DFT results

formula & space group & system & functional & remark & result & measured \\
\hline
Hf4CuAl & P4/mmm & - & AM05 & doubtful: it includes the strain energy of another functional's geometry & E$_{form}$ -0.2 eV/atom & - \\
orthorhombic BiTaS$_{4}$ & Pnna, orthorhombic & - & PBEsol & - & atomic volume 23 Å^3/atom & - \\
hexagonal PdNi$_{5}$ & P$\bar{6}$2m, hexagonal & cell parameters taken from MnNi$_{5}$ & r2SCAN & - & magnetization M 0.7 μ_B/atom & - \\
tetragonal MgZrHg & P4/nmm, tetragonal & - & HSE06 & - & lowest zone-center optical phonon frequency (negative if imaginary) 48.20 cm-1 & - \\
Zn2PN3 & Cmce & - & DD-PBE0 & - & theoretical E$_{g}$ 2.8 eV & Zn2PN3 (Cmc21): optical gap 3.7 eV (at an unstated temperature, by diffuse reflectance spectroscopy, on a powder) \\
monoclinic Nb$_{3}$Cr & C2/m, monoclinic & - & PBEsol & - & lowest zone-center optical phonon frequency (negative if imaginary) 165.8 cm-1 & - \\
tetragonal HfNi$_{2}$Si$_{2}$ & I4/mmm, tetragonal & uniaxial strain ε = -1.5% along [100] & r2SCAN & - & c 9.670 Å; crystallographic density D$_{x}$ 8.832 g cm⁻³; mean NN distance 2.366 Å; d$_{min}$(Hf–first shell) 2.857 Å; longest Hf bond length in the first coordination shell 3.072 Å; mean lateral strain ε$_{lat}$ 0.484 % & - \\
MgHgCdS3 & P3m1 & - & WC & - & harmonic average of the effective mass of holes over crystal directions 0.249 mₑ & - \\
orthorhombic Co$_{6}$GaAl$_{5}$ & Cmmm, orthorhombic & (001) plane strained biaxially by -0.5% & r2SCAN & - & atomic volume 11 Å^3/atom & - \\
tetragonal Pt$_{2}$CoAl$_{3}$ & P4/mmm, tetragonal & - & MACE-MPA-0 (machine-learned potential) & - & elastic stiffness c44 75.86 GPa; Poisson's ratio (Voigt–Reuss–Hill average) 0.360; polycrystalline longitudinal sound velocity 5.170 km/s; transverse elastic wave velocity in the polycrystal 2.416 km/s; Debye temperature Θ$_{D}$ from the average sound velocity 339.6 K & - \\
tetragonal Ni$_{6}$CuAgGa$_{4}$ & I4/mmm, tetragonal & (100) plane strained biaxially by +1% & r2SCAN & - & c 18.12 Å; crystallographic density D$_{x}$ 9.102 g cm⁻³; mean NN distance 2.457 Å; d$_{min}$(Ag–first shell) 2.601 Å; longest Ag bond length in the first coordination shell 3.041 Å; perpendicular strain ε$_{⊥}$ along the (100) normal -0.866 % & - \\
tetragonal Mn$_{2}$Ta$_{2}$CSi$_{2}$ & I4/mmm, tetragonal & - & PBEsol & without LO-TO splitting & highest optical phonon frequency at Γ 758 cm-1 & - \\